Computed values

## RbKLi2Se2 [P4mm, #99], Cl_{Se} (site 2 of 2), 1 in 8
TASK results
calculated widest gap near the Fermi level: 4.065 eV
calculated gap between filled and empty levels: 0.000 eV

## EuI2 [Pbca, #61]
hybrid DFT (HSE06) results
calculated widest gap near the Fermi level: 3.378 eV
calculated gap between filled and empty levels: 3.378 eV
largest spin moment on one atom: 6.983 μB

## layered perovskite Sr2TiO4
GW (G₀W₀@r²SCAN) results
calculated widest gap near the Fermi level: 3.966 eV
calculated gap between filled and empty levels: 3.966 eV
observed: band gap = 3.5 eV (powder, UV-Vis against BaSO4)

## CdS [R3m, #160], neutral V_{S} (site 3 of 4), 32-atom cell
hybrid DFT (HSE06) results
calculated widest gap near the Fermi level: 2.037 eV
calculated gap between filled and empty levels: 2.037 eV
observed: undoped CdS (greenockite, P63mc): band gap = 2.4 eV

## HfCl2Br2 [P2/c], Bi substituting for Hf, 1 in 6
r²SCAN+D3(BJ) results
calculated widest gap near the Fermi level: 3.411 eV
calculated gap between filled and empty levels: 0.127 eV

## hexagonal YGaO3 [P6_3cm, #185], Se_{Ga}, 1 in 6
GW (G₀W₀@r²SCAN) results
calculated widest gap near the Fermi level: 2.022 eV
calculated gap between filled and empty levels: 2.022 eV

## HfTaS2Se2, Ti_{Hf} in a sheet, 1 in 6
HISS results
remark: doubtful: the cell isn't fully relaxed
calculated widest gap near the Fermi level: 0.763 eV
calculated gap between filled and empty levels: 0.763 eV

## calcium titanate-type MgAl2O4, Mo_{Mg}, 1 in 6
M06-SX results
remark: doubtful
calculated widest gap near the Fermi level: 3.298 eV

## RbNaO [P4/nmm, #129], neutral V_{Na}, 24-atom cell
PBEsol+D3(BJ) results
calculated widest gap near the Fermi level: 2.270 eV
calculated gap between filled and empty levels: 0.000 eV

## Hf2ZrTiO8 [Pm]
hybrid DFT (HSE06) results
calculated widest gap near the Fermi level: 3.788 eV
calculated gap between filled and empty levels: 3.788 eV

## chalcopyrite CuBS2
hybrid DFT (HSE06) results
calculated widest gap near the Fermi level: 2.751 eV
calculated gap between filled and empty levels: 2.751 eV
observed: band gap = 3.61 eV (powder, UV-Vis diffuse reflectance)

## SnGeSeTe [R3m, #160], neutral Te_{Se}, 28-atom cell
HSE06@PBE results
calculated widest gap near the Fermi level: 0.654 eV
calculated gap between filled and empty levels: 0.654 eV

## Mg12PSe11 [R3m, #160]
DFT (LDA) results
calculated widest gap near the Fermi level: 1.895 eV
calculated gap between filled and empty levels: 0.000 eV

## Sc5Al3N8 [P-4, #81], neutral O_{i}, 32-atom cell
B3PW91 results
calculated widest gap near the Fermi level: 4.046 eV
calculated gap between filled and empty levels: 4.046 eV

## MgCd3Te4 [Pm, #6], neutral V_{Mg}, 32-atom cell
hybrid DFT (HSE06) results
remark: doubtful: a missing or small moment may come from starting with too little spin, or none
calculated widest gap near the Fermi level: 1.790 eV

## KH3O2 [P2_1/c, #14], neutral V_{O} (3-fold site), 24-atom cell
hybrid DFT (HSE06) results
calculated widest gap near the Fermi level: 5.514 eV
calculated gap between filled and empty levels: 5.514 eV

## In3GaSe2S2 [Pm, #6], neutral In_{Ga} (next to 1 In and 3 S), 32-atom cell
r²SCANh results
calculated widest gap near the Fermi level: 1.600 eV
calculated gap between filled and empty levels: 1.600 eV

## Cs2GeSe4 [P-1, #2], neutral Xe_{i}, 28-atom cell
hybrid DFT (HSE06) results
calculated widest gap near the Fermi level: 2.601 eV
calculated gap between filled and empty levels: 2.601 eV

## Hg3AsS4Br [P63mc], In substituting for Hg, 1 in 12
vdW-DF-C09 results
calculated widest gap near the Fermi level: 1.337 eV
calculated gap between filled and empty levels: 0.000 eV
observed: undoped Hg3AsS4Br (P63mc): band gap = 2.43 eV (optical absorption)

## MgTe [R3m, #160], Ca_{Mg} (site 1 of 3), 1 in 21
hybrid DFT (HSE06) results
calculated widest gap near the Fermi level: 3.294 eV
calculated gap between filled and empty levels: 3.294 eV
observed: undoped MgTe (F-43m): band gap = 3.6 eV

## Ruddlesden–Popper Sr3Ti2O7 [I4/mmm], Mo substituting for Sr (12-fold site), 16.7% Mo
DD-r²SCANH results
calculated widest gap near the Fermi level: 1.860 eV
calculated gap between filled and empty levels: 1.860 eV
net spin moment of the cell: 2 μB
largest spin moment on one atom: 1.667 μB
observed: undoped Sr3Ti2O7 (layered perovskite, I4/mmm): band gap = 3.2 eV

## PbMn2Br6, Cl_{Br} (next to 3 Mn) in a sheet, 1 in 18
DFT (r2SCAN) results
calculated widest gap near the Fermi level: 3.010 eV
calculated gap between filled and empty levels: 3.010 eV

## ScBi2S4Br [C2/m], I substituting for Br, 1 in 6
hybrid DFT (HSE06) results
calculated widest gap near the Fermi level: 2.573 eV
calculated gap between filled and empty levels: 2.573 eV

## ZrTi2GeO8 [Cmm2, #35]
HSE12s results
calculated widest gap near the Fermi level: 3.591 eV
calculated gap between filled and empty levels: 3.591 eV